{"compound": "triclinic ordered PtPdSe3Te0.5S0.5", "space_group": "P1", "method": "HSEsol", "calculated electronic band gap [eV]": 0.9}
{"compound": "zircon-type yttrium orthophosphate", "method": "PBE0", "calculated electronic band gap [eV]": 8.6, "measured": "band gap = 8.1 eV"}
{"compound": "NaAgO2", "space_group": "C2/m", "method": "PBEsol+D3(BJ)", "calculated electronic band gap [eV]": 0.6}
{"compound": "HfFePb", "space_group": "P-62m", "method": "DFT (PBEsol)", "calculated electronic band gap [eV]": 0.0}
{"compound": "monoclinic Zn2As3I(001) slab", "space_group": "C2/c", "system": "7.7 Å thick layer", "method": "DFT (PBE)", "calculated electronic band gap [eV]": 0.0}
{"compound": "rhombohedral ordered In0.8Al0.2P0.6As0.4(11-20) slab", "space_group": "R3m", "system": "8.3 Å thick layer", "method": "HSE03", "calculated electronic band gap [eV]": 1.7}
{"compound": "rhombohedral ordered PbS0.75Se0.25(10-10) slab", "space_group": "R-3m", "system": "6.2 Å thick layer", "method": "revPBE", "calculated electronic band gap [eV]": 0.3}
{"compound": "Hf2TiSe6", "space_group": "R-3", "method": "optB86b-vdW", "calculated electronic band gap [eV]": 0.0}
{"compound": "rhombohedral dimolybdenum nitride(11-20) slab", "space_group": "R-3m", "system": "4.3 Å thick layer", "method": "RPBE", "calculated electronic band gap [eV]": 0.0, "measured": "bulk Mo2N (phase not stated): band gap = 0 eV (a metal, no gap)"}
{"compound": "InB2N3", "space_group": "R-3c", "system": "sheet, 3 layers", "method": "HSE06@PBE", "calculated electronic band gap [eV]": 3.2}
{"compound": "rhombohedral ordered Cd0.5Zn0.5Se(11-20) slab", "space_group": "R3m", "system": "6.1 Å thick layer", "method": "revPBE", "calculated electronic band gap [eV]": 1.9, "measured": "bulk Cd0.5Zn0.5Se (alloy, F-43m): band gap = 2.1 eV (experimental value quoted from Adachi's 2009 compilation)"}
{"compound": "orthorhombic ordered Sn0.5Si0.5O2(010) slab", "space_group": "Cmmm", "system": "9.8 Å thick layer", "method": "DFT (PBE)", "calculated electronic band gap [eV]": 1.2}
{"compound": "monoclinic K3GaP2(110) slab", "space_group": "C2/c", "system": "7.3 Å thick layer", "method": "HSE06@PBE", "calculated electronic band gap [eV]": 1.8}
{"compound": "LaYTe6", "space_group": "Amm2", "system": "sheet, 1 layer", "method": "DFT (LDA)", "calculated electronic band gap [eV]": 0.0}
{"compound": "triclinic Zn2CdSSe2", "space_group": "P1", "method": "PBE0", "calculated electronic band gap [eV]": 2.9}
{"compound": "cubic ordered Sc0.75Ga0.25N", "space_group": "Pm-3m", "method": "DFT (LDA)", "calculated electronic band gap [eV]": 0.0}
{"compound": "orthorhombic PtNi2(001) slab", "space_group": "Immm", "system": "15.5 Å thick layer", "method": "DFT (r2SCAN)", "calculated electronic band gap [eV]": 0.0}
{"compound": "cubic MgAg2La(110) slab", "space_group": "Fm-3m", "system": "7.6 Å thick layer", "method": "r2SCAN+D4", "calculated electronic band gap [eV]": 0.0}
{"compound": "monoclinic In5GaP6", "space_group": "Pm", "method": "WC", "calculated electronic band gap [eV]": 0.8}
{"compound": "cubic NiAsSe(001) slab", "space_group": "P2_13", "system": "8.8 Å thick layer", "method": "DFT (PBE)", "calculated electronic band gap [eV]": 0.0}
{"compound": "4H-zinc(II) sulfide(11-20) slab", "system": "9.5 Å thick layer", "method": "PBE0", "calculated electronic band gap [eV]": 4.5, "measured": "bulk ZnS (4H, P63mc): band gap = 3.85 eV"}
{"compound": "SiSn", "space_group": "P3m1", "system": "(11-20) surface, 4.2 Å film, hydrogen-capped", "method": "HSE06@PBE", "calculated electronic band gap [eV]": 2.6}
{"compound": "hexagonal ZrNiAl", "space_group": "P-62m", "method": "DFT (LDA)", "calculated electronic band gap [eV]": 0.0}
{"compound": "trigonal ordered Sc0.5Al0.5N", "space_group": "P3m1", "method": "LAK", "calculated electronic band gap [eV]": 3.9}